DFT results

We ran DFT-PBEsol on B₉BaLiO₁₅ (space group #167) and found that its V/N is 12 Å³/atom. Experimentally, it has a volume of 11.43 Å³/atom (diffraction).
We ran r2SCAN0 on cubic Cl₃MnTl and found that its orientation-averaged shear modulus G is 19.5 GPa, its aggregate Young's modulus is 50.2 GPa, its isotropic Poisson's ratio is 0.286, its single-crystal elastic constant C11 is 69.2 GPa, its single-crystal elastic constant C12 is 24.1 GPa and its single-crystal elastic constant C13 is 24.1 GPa.
When HoIr (space group #221) is calculated with SCAN, the V/N is 19 Å³/atom. In the lab, HoIr (Pm-3m) shows a volume of 19.36 Å³/atom (diffraction).
We ran RPBE on Eu2O2(SO4) (space group C2/c) and found that its ΔE_f is -2.1 eV atom⁻¹.
When OTeTh (space group #129) is calculated with LAK (remark: it relaxed far from the starting structure), the ΔE_f is -2.9 eV atom⁻¹.
When MnB4 (space group P21/c) is calculated with DFT (LDA), the single-crystal elastic constant C33 is 581 GPa, the single-crystal elastic constant C44 is 257 GPa and the single-crystal elastic constant C66 is 254 GPa.
When rock-salt NY is calculated with r2SCAN0, the ΔE_f is -2.0 eV atom⁻¹. Measurements on NY (Fm-3m) find a formation enthalpy of -71.5 kcal/mol (fcc, 298 K).
When brannerite-type MgV2O6 (space group C2/m) is calculated with vdW-DF2 (remark: it relaxed far from the starting structure), the computed bandgap energy is 2.2 eV.
We ran rVV10 on orthorhombic Ag₈Se₆Sn and found that its ΔE_f is -0.1 eV atom⁻¹. When it is measured, the formation enthalpy is -320.4 kJ/mol (EMF with Ag4RbI5 solid electrolyte).
We ran AM05 on LiCaAlF6 (space group P-31c) and found that its bulk elastic modulus is 67 GPa.
When Cu₃K₃S₇Th₂ (space group #63) is calculated with DFT-PBE, the ΔE_f is -1.3 eV atom⁻¹.
When CsNbB2O6 (space group Pmn21) is calculated with DFT-PBE, the ΔE_f is -2.5 eV atom⁻¹.
We ran revPBE on BaTiSi3O9 (space group P-6c2) and found that its single-crystal elastic constant C33 is 196 GPa, its single-crystal elastic constant C44 is 51.8 GPa and its single-crystal elastic constant C66 is 55.8 GPa.
We ran vdW-DF2 on Tl4Nb2S11 (space group P-1) and found that its computed bandgap energy is 1.2 eV.
When B₃Ba₅FO₉ (space group #62) is calculated with PBE+D3, the ΔE_f is -3.0 eV atom⁻¹.
When BiO₄Ta (space group #52) is calculated with HSEsol, the high-frequency dielectric constant ε_∞ is 5.06.
We ran r2SCAN0 on HgCr2S4 (space group Fd-3m) (remark: without LO-TO splitting) and found that its maximum zone-center phonon frequency (no LO-TO splitting) is 400 1/cm.
When B1 AgBr is calculated with vdW-DF2, the computed bandgap energy is 0.6 eV. Measurements on AgBr (Fm-3m) find a band gap of 2.6 eV (optical excitation energy).
When halite (ClNa) is calculated with r2SCAN+D3, the frequency of the q = 0 transverse optical mode is 185 1/cm. As measured, it has a zone-centre TO phonon of 164 cm⁻¹ (300 K, reststrahlen frequency).
We ran MS2, Reuss's bound, as under hydrostatic pressure on sylvanite (AgAuTe₄) and found that its bulk elastic modulus is 30 GPa. In the lab, it shows a bulk modulus of 41.1 GPa (low-pressure monoclinic P2/c, single crystal, 300 K, high-pressure XRD).
We ran vdW-DF3-opt2 on Mo₃Sb₇ (space group #229) and found that its magnetic moment is 0.0 μ_B/atom.
When Cu₂RbS₄V (space group #40) is calculated with BEEF-vdW, the cell parameter a is 7.570 Å, the unit cell dimension b is 18.793 Å and the c is 5.476 Å. Experimentally, it has a = 7.382, b = 18.187, c = 5.413 Å (293 K, diffraction, on the paper's own axes).
We ran DFT (LDA) on o-C₃Fe₇ (space group #62) and found that its Fe spin moment is 1.25 μB.
When hcp Ho is calculated with SCAN (remark: 4f moments left out), the magnetic moment is 0.2 μ_B/atom. Experiment gives it a saturation moment per atom of 10.34 μB (magnetization).